Benchmark for CuC3N7H2 (P21/c)

Volume
- calculated, r2SCAN+rVV10: 9.85 Å³/atom
- expt.: 10.47 Å³/atom (296 K, diffraction)